Computed values

compound	space group	lab value	theory	remark	formation energy [eV/atom]
MoSe2	P21/m, No. 11	MoSe2 (P63/mmc): formation enthalpy = -234.2 kJ/mol (powder, 298.15 K, fluorine-combustion calorimetry)	r²SCAN+rVV10	doubtful: it includes the strain energy of another functional's geometry	-0.64
AlGa2InP4	Cm, No. 8	-	DFT-PBE	-	-0.41
Mo3PtTe2Se6	Pm, No. 6	-	DFT-PBE	doubtful: it includes the strain energy of another functional's geometry	-0.38
alpha-GeSe	-	formation enthalpy = -50.3 kJ/mol, or -0.261 eV/atom (298.15 K, fluorine combustion calorimetry)	DFT (r2SCAN)	doubtful: it includes the strain energy of another functional's geometry	-0.19